According to MACE-MPA-0 (machine-learned potential), monoclinic CdGa5Al5O16 (Cm, #8) has a formation energy of -2.5 eV per atom. According to DFT-HSE06, RbNbCl6 (R-3) (remark: doubtful: it includes the strain energy of another functional's geometry) has a formation energy of -1.6 eV per atom. According to DFT-PBEsol, tetragonal Y3AgPd8Bi4 (I4/mmm, #139) has a formation energy of -0.5 eV per atom. According to rVV10, Hf4VS8Se2 (Cm) has a formation energy of -1.4 eV per atom. At the AM05 level, orthorhombic titanium aluminide (Pmma, #51) (remark: doubtful: it includes the strain energy of another functional's geometry) shows a formation energy of -0.3 eV per atom. As measured, TiAl (P4/mmm) has a formation enthalpy of -80.2 kJ/mol. According to PET-OMAD-S (machine-learned potential), monoclinic HfTi4C2N3 (C2/m, #12) has a formation energy of -1.6 eV per atom. According to DFT-PBEsol, RbNa2P (Pmmn) has a formation energy of -0.3 eV per atom. According to DFT-r2SCAN, MgScMoO4 (Imma) has a formation energy of -2.7 eV per atom. At the DFT-PBEsol level, B-tantalum pentoxide shows a formation energy of -2.9 eV per atom. Experimentally, Ta2O5 (phase not stated) has a formation enthalpy of -2100 kJ/mol (298 K). At the vdW-DF2 level, Zr3RhNi2Ga3 (P-62m) (remark: doubtful: it includes the strain energy of another functional's geometry) shows a formation energy of -0.5 eV per atom. According to DFT-PBEsol, ScZr3In3 (P63/m) has a formation energy of -0.3 eV per atom. According to MACE-MPA-0+D3(BJ) (machine-learned potential), hexagonal Y3CuSiS7 (P6_3, #173) has a formation energy of -1.7 eV per atom.